With r²SCAN+rVV10, we obtain for trigonal CaBi2Cl2 in P-3m1 a formation energy of -1.6 eV per atom.
In experiments on CdTiO3 (R-3), the formation enthalpy is -1231 kJ/mol (298 K, Barin's thermochemical tables). Calculations on CdTiO3 in P21/c with r²SCAN yield a formation energy of -2.5 eV per atom.
With r²SCAN, we obtain for triclinic ScB2CO6 in P-1 a formation energy of -2.5 eV per atom.
With r²SCAN, we obtain for monoclinic NbMo3O11 in Cm a formation energy of -2.3 eV per atom.
Calculations on hexagonal CeCo4B in P6/mmm with GGA-PBE yield a formation energy of -0.3 eV per atom.
Calculations on tetragonal CuVF6 in P4/mmm with r²SCAN+U yield a formation energy of -2.5 eV per atom.
With r²SCAN, we obtain for cubic Lu4Ru7Ge6 in Im-3m a formation energy of -0.7 eV per atom.
With r²SCAN, we obtain for hexagonal GdPdAl a formation energy of -0.9 eV per atom.
With r²SCAN, we obtain for orthorhombic YbNiSi in Pnma a formation energy of -0.7 eV per atom.
Calculations on monoclinic Ra2BiO3I in P21/m with r²SCAN+rVV10 yield a formation energy of -2.2 eV per atom.
With r²SCAN, we obtain for hexagonal TiFeSi in P-62m (without spin polarization) a formation energy of -0.6 eV per atom.
With r²SCAN, we obtain for hexagonal Sc3Co2Al4 in P-6 a formation energy of -0.5 eV per atom.
Calculations on hexagonal Li5OCl3 in P63/mcm with r²SCAN yield a formation energy of -1.9 eV per atom.
With r²SCAN+U, we obtain for trigonal Sr3MnNb2O9 in P-3m1 a formation energy of -3.1 eV per atom.
Calculations on monoclinic PdTeS in Pc with r²SCAN yield a formation energy of -0.3 eV per atom.
Experiment gives Se (amorphous, vitreous) a formation enthalpy of 5 kJ/mol (298 K). Calculations on Se in Pm-3m with r²SCAN+D3 yield a formation energy of 0.2 eV per atom.
Calculations on sulvanite-type Cu3TaS4 in P-43m with GGA-PBE yield a formation energy of -0.6 eV per atom.
With GGA-PBE, we obtain for hexagonal TaRuGe in P-62m a formation energy of -0.3 eV per atom.
Calculations on tetragonal CsSr2Br5 in I4/mcm with HSEsol yield a formation energy of -2.3 eV per atom.
With r²SCAN, we obtain for hexagonal NpRu3B2 in P6/mmm a formation energy of -0.5 eV per atom.
With r²SCAN, we obtain for monoclinic Ta4Co5Si3 in C2/m a formation energy of -0.5 eV per atom.
With r²SCAN, we obtain for TiAl3-type Pd3In in I4/mmm a formation energy of -0.5 eV per atom.
Calculations on tetragonal Ag4I3Br in I4/mmm with r²SCAN+rVV10 yield a formation energy of -0.3 eV per atom.
With r²SCAN, we obtain for orthorhombic AgAu2Zn in Pmmn a formation energy of -0.1 eV per atom.